First-principles data

orthorhombic KYOS (space group Pmm2, orthorhombic) | MS2 | theoretical largest spacing between adjacent energy levels near the Fermi level: 1.987 eV | theoretical energy gap between occupied and unoccupied states: 1.987 eV
monoclinic SiGe<sub>5</sub>N<sub>8</sub> (space group Pm, monoclinic), neutral nitrogen vacancy defect (Vac<sub>N</sub>) (site 3 of 8), 28-site supercell | DFT (LDA) | theoretical largest spacing between adjacent energy levels near the Fermi level: 0.549 eV | theoretical energy gap between occupied and unoccupied states: 0.000 eV
cubic Zn<sub>4</sub>SnSiO<sub>8</sub> (space group F-43m, cubic) | DFT-HSE06 | theoretical largest spacing between adjacent energy levels near the Fermi level: 3.280 eV | theoretical energy gap between occupied and unoccupied states: 3.280 eV
rhombohedral Pb<sub>2</sub>SSe (space group R-3m, rhombohedral), neutral selenium-on-sulfur antisite (Se<sub>S</sub>), 28-site supercell | DFT-HSE06 | theoretical largest spacing between adjacent energy levels near the Fermi level: 1.043 eV | theoretical energy gap between occupied and unoccupied states: 1.043 eV [observed: undoped PbS0.5Se0.5 (alloy, Fm-3m): band gap = 0.33 eV (300 K)]
orthorhombic MgZnF<sub>4</sub> (space group Cmmm, orthorhombic), neutral fluorine vacancy defect (Vac<sub>F</sub>) (next to 2 Mg and 1 Zn), 24-atom supercell at -2% (001) epitaxial strain, {001} in tetragonal indexing | DFT-PBE | theoretical largest spacing between adjacent energy levels near the Fermi level: 3.013 eV | theoretical energy gap between occupied and unoccupied states: 0.155 eV
trigonal In<sub>3</sub>GaS<sub>4</sub> (space group P3m1, trigonal) | HSE06+D3(BJ) | theoretical largest spacing between adjacent energy levels near the Fermi level: 1.700 eV | theoretical energy gap between occupied and unoccupied states: 1.700 eV
orthorhombic ZnSe<sub>2</sub>O<sub>5</sub> (space group Pbcn, orthorhombic) | PBE0@PBE | theoretical largest spacing between adjacent energy levels near the Fermi level: 5.008 eV | theoretical energy gap between occupied and unoccupied states: 5.008 eV
PtPdS4, neutral Pd-on-S antisite (next to 1 Pd and 2 Pt) in a sheet, 36-atom cell | DFT-PBEsol | theoretical largest spacing between adjacent energy levels near the Fermi level: 1.056 eV | theoretical energy gap between occupied and unoccupied states: 1.056 eV